Calculated properties

SnSr$_{2}$Se$_{5}$ in P2$_{1}$2$_{1}$2 was studied in r²SCAN, where its formation energy from the elements equals -1.37 eV per atom. CsLu7S11 in Cmce was studied in BEEF-vdW, where its formation energy from the elements equals -2.05 eV per atom. IrHo in Pm$\bar{3}$m was studied in OFR2 (remark: 4f moments left out), where its magnetic moment equals 0.00 μB/atom. K$_{2}$CeP$_{2}$O$_{8}$ in I4$_{1}$/amd was studied in r²SCAN, where its cohesive energy per atom equals 5.49 eV per atom. In experiments on VCl3 (R-3), the volume is 22.62 Å³/atom (diffraction). VCl3 in R-3 was studied in vdW-DF2, where its average volume per atom equals 24.3 Å³/atom. Within BLYP, AgCs$_{2}$SbCl$_{6}$ double perovskite in Fm$\bar{3}$m is found to have a formation energy from the elements of -1.35 eV per atom. Ti$_{2}$GeC MAX phase in P6$_{3}$/mmc was studied in RPBE, where its elastic constant C$_{33}$ equals 273 GPa, its elastic constant C$_{44}$ equals 109 GPa and its elastic constant C$_{66}$ equals 100 GPa. Measurements on Y3Fe5O12 (Ia-3d) find a = 12.37 Å (garnet). Y3Fe5O12 in Ia-3d was studied in BLYP, where its lattice constant a equals 12.546 Å. cubic perovskite SrGeO$_{3}$ was studied in r²SCAN, where its cohesive energy per atom equals 5.25 eV per atom. Experiment gives CrH (P63/mmc) a bulk modulus of 248 GPa (298 K, DAC XRD compression). hexagonal CrH in P6$_{3}$/mmc was studied in GGA-PBE, where its bulk modulus K equals 249 GPa. When EuSe (Fm-3m) is measured, the saturation moment per atom is 3.5 μB. Within BLYP, rocksalt EuSe is found to have a magnetic moment of 3.50 μB/atom. Experimentally, AlTi4N3 (P63/mmc) has a highest zone-centre phonon of 592 cm⁻¹ (300 K, Raman scattering). Within PET-OMAD, harmonic, on a structure that the potential relaxed and DFT didn't, AlTi4N3 in P63/mmc (remark: without LO-TO splitting) is found to have a highest optical phonon frequency at Γ of 621 cm-1.